DFT results

r2SCAN gives Ni₂SnO₄ (Fd3̄m, No. 227) a bulk modulus of 188 GPa.

r2SCAN predicts that YbPt₃ (Pm3̄m, No. 221) has an elastic constant C11 of 251.9 GPa, an elastic constant C12 of 147.7 GPa and an elastic constant C44 of 82.58 GPa.

r²SCAN+D3(BJ) gives a (100) slab of Mg₃Pt₇ (C2/m, No. 12) (13.9 Å slab) a density of states within about 0.2 eV of the Fermi level of 0.597 states/eV per atom.

PBEsol predicts that Rh₂PdSi₂ (P4/mbm, No. 127) (remark: without LO-TO splitting) has a highest zone-center phonon frequency of 462 cm⁻¹.

MACE-MPA-0 (machine-learned potential) predicts that a Ga atom occupying a Sn lattice site in ordered Sn₀.₅Ge₀.₅SSe (P2₁/m, No. 11) (1-in-4 replacement) (remark: doubtful: it includes the strain energy of another functional's geometry) has a substitution energy of 0.02 eV.

SCAN+rVV10 gives neutral antisite Mo on the Ta sublattice (site 3 of 4) in Ta₅MoN₆ (P6̄, No. 174) (36-atom supercell) a density of states within about 0.4 eV of the Fermi level of 0.316 states/eV per atom.

N12 gives a Ru atom occupying a Se lattice site (site 3 of 3) in HfSe₃ (P2₁/m, No. 11) (1-in-24 replacement) a calculated gap between filled and empty levels of 0.000 eV.

PET-MAD-S 1.6 (machine-learned potential) gives ScAgGa (P6₃/mmc, No. 194) a formation energy of -0.48 eV per atom.

r2SCAN predicts that the (100) surface of MgZrRh (P4/nmm) (13.0 Å film) has a mean distance to the nearest neighbour of 2.719 Å, a distance between the film's outermost nuclei of 11.71 Å and a shortest distance between two atoms of 2.574 Å.

r2SCAN predicts that a (100)-cut slab of Ag₄Al₃ (roughly 11 Å in thickness, a {211} face of the cubic parent, outermost silver substituted with mercury) has a work function of 4.42 eV.

HSE06 gives the neutral Cd vacancy (next to 4 S) in ordered Cd₀.₅Zn₀.₅S₀.₇₅Te₀.₂₅ (Pm, No. 6) (32-atom supercell) a calculated widest gap near the Fermi level of 1.967 eV and a calculated gap between filled and empty levels of 0.000 eV.

LDA predicts that a (110) slab of ordered PbSe₀.₅Te₀.₅ (P4/nmm, No. 129) (9.4 Å slab) has a calculated smallest direct gap of 0.678 eV. Measurements on bulk PbSe0.5Te0.5 (alloy, Fm-3m) find a band gap of 0.3 eV (300 K, optical gap).

GFN1-xTB (tight binding) predicts that CuAgZnBr₄ (P222, No. 16) (remark: doubtful: it relaxed to a cell whose proportions differ from the given one's by over 8%) has a longitudinal speed of sound in a polycrystal of 2.469 km/s, a transverse speed of sound in a polycrystal of 1.167 km/s and an elastic Debye temperature of 126.4 K.

HSE06 gives a (100) slab of CaAuBi₂ (I4/mmm, No. 139) (7.0 Å slab) a calculated band gap of 0.00 eV.

HSE06 gives perovskite YGaO₃ a calculated widest gap near the Fermi level of 5.833 eV and a calculated gap between filled and empty levels of 5.833 eV.

HISS gives a S atom occupying an O lattice site (4-fold site) in ZnGeO₃ (Pnma, No. 62) (1-in-24 replacement) a calculated widest gap near the Fermi level of 4.411 eV and a calculated gap between filled and empty levels of 4.411 eV.